Calculated properties

- BaSi₂O₅ (#62): PBE+D3 (remark: of the electrons alone, at long wavelengths) refractive index 1.67, optical birefringence 0.0327; vs lab value: refractive index = 1.617 (sanbornite (β, orthorhombic), at 589 nm, single value for biaxial crystal)
- magnetite (Fe₃O₄) (#227): AM05 G_iso 57.2 GPa, E_iso 155 GPa, Poisson's ratio (polycrystalline average) 0.355, stiffness matrix element C11 243 GPa, stiffness matrix element C12 145 GPa, stiffness matrix element C13 145 GPa; vs lab value: shear modulus = 60.3 GPa (magnetite, inverse spinel, single crystal, Voigt-Reuss-Hill average from single-crystal constants, GHz ultrasonic interferometry), Young's modulus = 230.3 GPa (magnetite, 298 K, average value), Poisson's ratio = 0.26 (magnetite, isotropic mean value for mineral), C11 = 270 GPa (magnetite, spinel, single crystal, 298 K), C12 = 106 GPa (magnetite, single crystal, 298 K)
- B20 RuGe (P213): vdW-DF-cx mean atomic volume 14 Å^3/atom
- B2 ZrIr: BLYP formation energy per atom -0.9 eV atom⁻¹
- Fe₂As (#129): r²SCAN+D4 stiffness matrix element C33 205 GPa, stiffness matrix element C44 20.0 GPa, stiffness matrix element C66 54.0 GPa
- tetragonal Na₃PS₄ (#114): r²SCAN+D4 (remark: without LO-TO splitting) highest-frequency Γ mode without LO–TO splitting 562 1/cm; vs lab value: highest zone-centre phonon = 570 cm⁻¹ (powder, 100 K, Raman)
- KB₆ (#221): DFT-r2SCAN mean atomic volume 11 Å^3/atom
- LiSrAl₃N₄ (#2), structure from r2SCAN relaxation: PBEsol with ACBN0's U's calculated electronic band gap 4.6 eV; vs lab value: optical gap = 4.7 eV